DFT results

Within GGA-PBEsol, triclinic Cd1 In2 Se1 Te3 in P1 is found to have a bulk modulus B of 26 GPa.

scheelite-type calcium tungstate was studied in GGA-PBEsol, where its highest phonon frequency at q = 0 for the cell used in the calculation equals 906.0 cm^-1.

Within r²SCAN, cubic In2 Os1 Ti1 in F4̄3m is found to have a calculated E_gap of 0.0 eV.

Within r2SCAN+D3(BJ), triclinic Br1 Cl3 I8 in P1 (ε_biax = -2.25% in the (100) plane, all other strains zero) is found to have a lowest Γ-point phonon frequency excluding acoustic modes (imaginary reported as negative) of 15.57 cm^-1.

orthorhombic P1 Rb1 S1 Se2 in Immm was studied in r²SCAN (remark: without LO-TO splitting), where its highest phonon wavenumber at q = 0 (without LO–TO splitting) equals 519 cm^-1.

Within MS-B86bl, tetragonal Pt1 Ta1 in P4/nmm (ε_biax = +3% in the (100) plane, all other strains zero) is found to have an electronic density of states near the Fermi level (within about 0.2 eV) of 0.462 states/eV per atom, a Fermi-surface average of vF of 5.662 10⁵ m/s, a strain energy Es of 45.31 meV per atom and a half-trace of the in-plane stress tensor (compression negative) of 13.72 GPa.

Within MACE-MPA-0+D3(BJ) (machine-learned potential), CaSiGeO5 in C2/c is found to have a G_Hill of 66.67 GPa, a VRH-averaged elastic modulus E of 173.6 GPa, a highest phonon frequency at q = 0 for the cell used in the calculation of 949.5 cm^-1, an excess enthalpy over a mechanical mixture of C2/c CaGe₂O₅ and C2/c CaSi₂O₅ of -32.37 meV per atom, a νH of 0.302 and a speed of sound (longitudinal, polycrystalline) of 7.506 km s⁻¹.

rhombohedral ordered In₀.₈Al₀.₂P₀.₂Sb₀.₈ in R3m was studied in HSE, where its atomic volume equals 32 Å^3/atom.

Within GGA-PBEsol, rhombohedral Mg1 Mn6 Se5 Te2 in R3m (at the lattice parameters of MgZn₆Se₅Te₂) is found to have a net magnetization of 2.0 Bohr magnetons per atom.

Within HSE, tetragonal Al1 Ba4 Mg1 in P4/mmm (at the lattice parameters of Ba₄MgIn) (remark: without LO-TO splitting) is found to have a highest phonon wavenumber at q = 0 (without LO–TO splitting) of 157 cm^-1.

Experiment gives GeO2 (P42/mnm) a band gap of 4.6 eV (rutile). Within r2SCAN+D3(BJ), rutile germanium dioxide is found to have a calculated E_gap of 2.6 eV.

As measured, unstrained B (R-3m) has a volume of 7.32 Å³/atom (diffraction). α-B in R-3m (-1.2% biaxial strain in the (0001) plane) was studied in OFR2, where its atomic volume equals 7 Å^3/atom.